Simulation summary

Sb (I4/mmm)
functional: PBEsol+D3
computed band gap Eg: 0.00 eV
measured: Sb (amorphous): band gap 0.1 eV

MgTiAg4 (Cmmm)
functional: GAM
mean atomic volume: 18.6 Å³/atom

Al₂Ru (I4/mmm)
functional: LDA
mean atomic volume: 13.4 Å³/atom

lanthanum oxybromide (LaOBr) (P4/nmm)
functional: r2SCAN
mean atomic volume: 21.9 Å³/atom
measured: volume 21.31 Å³/atom (diffraction)

HfGe (Fm3̄m)
functional: PBEsol
remark: without LO-TO splitting
top zone-centre optical mode: 228 cm⁻¹

ZrTiS₃Se (Cm)
functional: r²SCAN+D3(BJ)
frequency of the lowest Γ-point optical mode (negative values denote imaginary frequencies): 59.27 cm⁻¹

NiCuV (P6̄m2)
functional: vdW-DF
density of electronic states g(E) within roughly 0.2 eV on either side of the Fermi level: 0.950 states/eV per atom
mean Fermi velocity ⟨vF⟩: 2.852 10⁵ m/s

Al₃Ni₂Mn (P4/mmm)
functional: r2SCAN
remark: doubtful
E_f: -0.56 eV per atom

Mo₂NbW₆Ta₃ (Immm)
functional: r2SCAN
mean atomic volume: 16.4 Å³/atom

Mg₂K₂Si₂O₇ (P3̄1m)
functional: SCAN0
computed direct band gap: 8.269 eV

Cu₃RbO₂ (P3̄m1)
functional: TASK
remark: doubtful
harmonic mean of the directional hole effective masses: 0.970 mₑ

Ca₃BaS₄ (Cmmm)
functional: RPA@r²SCAN
E_f: -2.46 eV per atom

α-titanium
functional: r2SCAN
mean atomic volume: 17.3 Å³/atom
measured: volume 17.64 Å³/atom (diffraction)

ZnCu₂GeSeS₂Te (Cm)
functional: SCAN
remark: doubtful: it includes the strain energy of another functional's geometry
Cu₂ZnGeS₃Te–Cu₂ZnGeSe₃Te mixing energy (Cm endmembers as reference): 9.100 meV atom⁻¹

SnGaIn₄Sc₆ (I4/mmm)
functional: TM
E_f: -0.55 eV per atom

Mn₅Sc (F4̄3m)
functional: PBEsol
remark: not the ground state
frequency of the lowest Γ-point optical mode (negative values denote imaginary frequencies): 142.4 cm⁻¹